Compound, Symmetry, System, Functional, Result, experiment
HfTi3Si4, Pm, (001)-plane biaxial strain: +3%, DFT (r2SCAN), mean atomic volume 16 Å3/atom, -
h-BN, P63/mmc, "+3% biaxial strain in the (0001) plane, other dimensions held", GW (G₀W₀@PBEsol), calculated bandgap energy 4.7 eV, "unstrained BN (hexagonal, P63/mmc): band gap 6.4 eV (approximate)"
InGaZnO4, R3m, "+1.6% biaxial strain in the (0001) plane, other dimensions held", HSEsol, calculated lowest direct band-gap energy E_dir 2.561 eV, "unstrained InGaZnO4 (R-3m): band gap 3.27 eV (powder, optical gap)"
Sn5Cd3O8, P4mm, on the lattice of Sn5Zn3O8, LDA+U, electronic density of states near the Fermi level (within about 0.4 eV) 0.240 states/eV per atom, -
Al2PAs, P3m1, -1.6% uniaxial strain parallel to [0001], HSE06@PBE, calculated lowest direct band-gap energy E_dir 2.597 eV, -
BaPbZr2O6, Pmm2, -, HSE06@PBE, calculated bandgap energy 4.9 eV, -
Sn2Sb2Te5, R3m, -1% biaxial strain in the (0001) plane, r2SCAN+rVV10, strain-induced change in total energy 1.321 meV per atom; half-trace of the in-plane stress tensor (compression negative) -0.665 GPa, -
IrOTe, P3m1, -, r2SCAN+rVV10, electronic density of states near the Fermi level (within about 0.2 eV) 0.977 states/eV per atom; Fermi velocity averaged over the Fermi surface 2.460 10⁵ m/s, -
trigonal Se, P3221, "+1.6% biaxial strain in the (0001) plane, other dimensions held", optB88-vdW, lowest Γ-point phonon frequency excluding acoustic modes (imaginary reported as negative) 109.3 cm⁻¹, -
GeSi6C7, R3m, at 4.5 GPa, vdW-DF-cx, electronic density of states near the Fermi level (within about 0.4 eV) 0.205 states/eV per atom, -
Hf2TiN3, C2/m, "+3.6% uniaxial strain along [001], other dimensions held", DFT-PBE, nearest-neighbor distance averaged over all atoms 2.201 angstrom; minimum first-shell coordination distance d_min of Hf 2.193 angstrom; maximum first-shell bond length around hafnium 2.311 angstrom, -
TaSi3C4, P3m1, -, SevenNet-0 (machine-learned potential), compression modulus 201 GPa, -
TiO2, P6222, -1% biaxial strain in the (10-10) plane, GLLB-SC, calculated lowest direct band-gap energy E_dir 5.859 eV, "unstrained TiO2 (anatase, I41/amd): smallest direct gap 3.98 eV (experiment quoted from earlier work)"
Ca3RuMnO7, I4mm, -, PBE+U, "calculated k-mesh bandgap (can be wider than the actual bandgap, values under 0.1 eV given as 0) 0.00 eV", -
hexagonal VB2, -, -, vdW-DF-cx, mean atomic volume 8 Å3/atom, volume 7.82 Å³/atom (diffraction)
PtNi2, Immm, -, DFT-PBEsol, mean atomic volume 12 Å3/atom, -